First-principles data

PET-OMAD-S (machine-learned potential) gives Zr5Al2C3 (R-3m, No. 166) a lowest ω_opt(Γ) (< 0 if imaginary) of 56.87 1/cm. GGA-PBEsol predicts that 8H-ZnS (P63mc) has a lowest ω_opt(Γ) (< 0 if imaginary) of 33.24 1/cm, a one-third of the trace of the high-frequency dielectric tensor of 6.084, a long-wavelength index of refraction (isotropic average) of 2.466 and a refractive index difference ne − no of 0.007. Experimentally, ZnS (phase not stated) has an electronic permittivity of 5.1. Experimentally, ZnS (sphalerite, F-43m) has a refractive index of 2.368 (visible). Experimentally, ZnS (wurtzite, P63mc) has a size of the birefringence of 0.004 (single crystal, at 1400 nm). GGA-PBE gives Ti2AlC MAX phase (P63/mmc, No. 194) (P = 3 GPa) a lowest ω_opt(Γ) (< 0 if imaginary) of 98.83 1/cm. DFT-LDA gives Ga3As2Sb (I-4m2, No. 119) a lowest ω_opt(Γ) (< 0 if imaginary) of 54.85 1/cm. PET-OMAD-S (machine-learned potential) gives C15 TaV2 (Fd-3m) (+3.6% biaxial strain in the (001) plane, other dimensions held) a lowest ω_opt(Γ) (< 0 if imaginary) of 120.3 1/cm. PET-OMAD-S (machine-learned potential) gives zinc-blende SiGe (F-43m, No. 216) (under uniaxial strain of -1% in the [111] direction) a lowest ω_opt(Γ) (< 0 if imaginary) of 404.2 1/cm. GGA-PBEsol predicts that BST 50/50 (BaSrTi2O6) (I4mm, No. 107) (uniaxial [100] strain of +4.5%, laterally clamped) has a lowest ω_opt(Γ) (< 0 if imaginary) of -222.7 1/cm, a one-third of the trace of the high-frequency dielectric tensor of 6.322 and a long-wavelength index of refraction (isotropic average) of 2.514. Measurements on Ba0.5Sr0.5TiO3 (alloy, Pm-3m) find an electronic permittivity of 5.37 (298 K, square of refractive index, film deposited at 0% OMR, refractive index squared) and a refractive index of 2.45 (film, at 470 nm, 298 K). GGA-PBE gives HfZrB2 (P4/mmm, No. 123) a lowest ω_opt(Γ) (< 0 if imaginary) of 140.9 1/cm. PET-OMat-S (machine-learned potential) predicts that Ba2AlTaSe6 (P4/mmm, No. 123) has a lowest ω_opt(Γ) (< 0 if imaginary) of -65.94 1/cm. MACE-MPA-0 (machine-learned potential) gives dhcp Al (P63/mmc) a lowest ω_opt(Γ) (< 0 if imaginary) of 80.39 1/cm. PET-MAD-S 1.6 (machine-learned potential) gives LiLaW2Se8 (I-4, No. 82) a lowest ω_opt(Γ) (< 0 if imaginary) of -63.59 1/cm. PET-OMAD-S (machine-learned potential) gives W3MoO12 (P4, No. 75) a lowest ω_opt(Γ) (< 0 if imaginary) of -131.2 1/cm. MACE-MPA-0 (machine-learned potential) gives RuFeSe4 (P2/m, No. 10) a lowest ω_opt(Γ) (< 0 if imaginary) of 105.0 1/cm. r²SCAN+rVV10 gives La2PbZrO6 (R-3, No. 148) a lowest ω_opt(Γ) (< 0 if imaginary) of 70.66 1/cm. GGA-PBEsol gives an atomically thin sheet of SnSeTe a lowest ω_opt(Γ) (< 0 if imaginary) of 80.06 1/cm. GGA-PBE gives Ti2ZnN2 (P4mm, No. 99) a lowest ω_opt(Γ) (< 0 if imaginary) of 77.35 1/cm. PET-MAD-S 1.6 (machine-learned potential) gives HfZrC2 (R-3m, No. 166) (+1% (0001) biaxial strain) a lowest ω_opt(Γ) (< 0 if imaginary) of 135.7 1/cm. GGA-PBE gives mercury(II) telluride (HgTe) (P3221, No. 154) (+1% (0001) biaxial strain) a lowest ω_opt(Γ) (< 0 if imaginary) of 17.04 1/cm. r²SCAN predicts that cristobalite-type BPO4 (I-4) has a lowest ω_opt(Γ) (< 0 if imaginary) of 238.2 1/cm, a one-third of the trace of the high-frequency dielectric tensor of 2.529, a long-wavelength index of refraction (isotropic average) of 1.590 and a refractive index difference ne − no of 0.007. When it is measured, the electronic permittivity is 2.7 (tetragonal I-4, single crystal, in the basal plane, 300 K, FTIR reflectivity), the refractive index is 1.597 (high-cristobalite type, at 589 nm, mean index) and the size of the birefringence is 0.0056 (at 589 nm). MACE-MPA-0 (machine-learned potential) predicts that Ca2Si2AsP2Cl3 (Cm, No. 8) has a lowest ω_opt(Γ) (< 0 if imaginary) of -117.5 1/cm. r²SCAN gives GaAlSb2 (R3m, No. 160) a lowest ω_opt(Γ) (< 0 if imaginary) of 49.81 1/cm. GGA-PBEsol predicts that iridium(IV) oxide (IrO2) (Pa-3, No. 205) (+2% (111) biaxial strain) has a lowest ω_opt(Γ) (< 0 if imaginary) of 181.9 1/cm. GGA-PBE gives InGaPAs (Pmm2) (+1% biaxial strain in the (100) plane, other dimensions held) a lowest ω_opt(Γ) (< 0 if imaginary) of 66.71 1/cm. vdW-DF-cx gives AuZn2 (I4/mmm, No. 139) (under uniaxial strain of +2.25% in the [110] direction) a lowest ω_opt(Γ) (< 0 if imaginary) of 115.3 1/cm.